GGA-PBE run on cubic barium zirconate finished: calculated band gap = 3.18 eV [expt.: band gap = 5.3 eV (cubic perovskite)]
HSEsol run on rucklidgeite (Bi2PbTe4), freestanding sheet, 2-layer stack finished: calculated band gap = 1.01 eV [expt.: Bi2PbTe4 (R-3m): band gap = 0.23 eV (an indirect gap, at 17 K, by angle-resolved photoemission, on a single crystal)]
GGA-PBE run on (010)-oriented Bi2Sb2Se3Te3 surface in Cm, 4.2-Å-thick slab finished: calculated band gap = 1.52 eV
DFT-LDA run on (010)-oriented AlAs3In2 surface in Imm2, 6.3-Å-thick slab finished: calculated band gap = 0.35 eV
GGA-PBE run on (110)-oriented Au2KRb surface in Fm-3m, 11.6-Å-thick slab finished: calculated band gap = 0.68 eV
GGA-PBEsol run on (11-20)-oriented CuNiRu2 surface in R-3m, 3.9-Å-thick slab finished: calculated band gap = 0.00 eV
HSE06@PBE run on Cd3STe2 in I-4m2, (100) surface, 4.5 Å film finished: calculated band gap = 2.32 eV
GGA-PBE run on HfS3TeZr in Cm finished: calculated band gap = 0.00 eV
GGA-PBEsol run on (11-20)-oriented TiP-type AsHf surface, 5.6-Å-thick slab finished: calculated band gap = 0.00 eV
HSE06@PBE run on (110)-oriented O2PbSn surface in Imma, 7.9-Å-thick slab finished: calculated band gap = 2.08 eV
optB86b-vdW run on Na6Mn2C2AsPO14 in Pm finished: calculated band gap = 1.54 eV
HSE06@PBE run on AlInGa2O6 in R3 finished: calculated band gap = 4.34 eV